Within GW (G0W0 from r2SCAN), In₂PdClBr₃ (space group Amm2, no. 38) is found to have a computed band gap of 1.87 eV.

Mg4TaNbN6 (space group C2) was studied in MN15-L, where its hole mass (harmonic mean over directions) equals 0.597 m_e.

Within PBEsol, ScCoH₆ (space group R3̄m, no. 166) (remark: doubtful: the gap is so narrow that the bands may be inverted) is found to have a mean electron effective mass of 0.87 m_e.

Within HSE06, CaO2 (space group C2/c) is found to have a computed band gap of 5.19 eV.

Within r2SCAN, ordered Sc₀.₅In₀.₅N (space group Cmmm, no. 65) is found to have a mean electron effective mass of 0.20 m_e.

Within r2SCAN, Hf₂Pd₃Pt₃ (space group Fmmm, no. 69) is found to have a density of 16.45 g/cm³, a mean distance to the nearest neighbour of 2.815 Å, a lattice constant a of 7.942 Å, a lattice constant b of 7.982 Å, a lattice constant c of 8.036 Å and a mean distance from Pd to its 12 nearest neighbours of 2.824 Å.

PtTe2 (space group P-3m1) was studied in LDA, where its volume equals 23.9 Å³/atom. When it is measured, the volume is 24.43 Å³/atom (diffraction).

ordered MgS₀.₂₅Se₀.₂₅Te₀.₅ (space group P3m1, no. 156) was studied in PBEsol, where its bulk modulus equals 42 GPa.

Ir₂SbAsSe₂ (space group P2₁, no. 4) (-1.5% uniaxial strain along [001]) was studied in PBEsol, where its volume equals 18.4 Å³/atom.

Within rMS-RPBEl, antiperovskite Er₃InN is found to have a net magnetic moment of 1.63 μB/atom.

Within r2SCAN, PbSnSSe (space group R3m, no. 160) (-3% biaxial strain in the (0001) plane) (remark: doubtful) is found to have a lattice constant c of 21.41 Å, a density of 6.939 g/cm³, a mean distance to the nearest neighbour of 2.933 Å, a shortest distance from S to its first shell of neighbours of 2.894 Å, a longest distance from S to its first shell of neighbours of 2.969 Å and a strain normal to the (0001) plane of 3.068 %.

Within r2SCAN, YZrSb (space group P4/nmm, no. 129) is found to have a volume of 25.5 Å³/atom.

Within HSE06+D3, H₂AsPZrO₆ (space group P3m1, no. 156) is found to have a density of 3.330 g/cm³, a mean distance to the nearest neighbour of 1.578 Å, a lattice constant a of 5.559 Å, a mean distance from P to its 4 nearest neighbours of 1.487 Å and a mean distance from As to its 4 nearest neighbours of 1.623 Å.

Within SevenNet-l3i5 (machine-learned potential), MgNi₂Ga (space group P4/mmm, no. 123) is found to have a bulk modulus of 110 GPa.

Within r2SCAN, Ti₅MoSi₂ (space group P4̄m2, no. 115) is found to have a volume of 15.2 Å³/atom.

Within OFR2, LaAu2AgAl2 (space group P-3m1) is found to have a density of states within about 0.2 eV of the Fermi level of 0.492 states/eV per atom.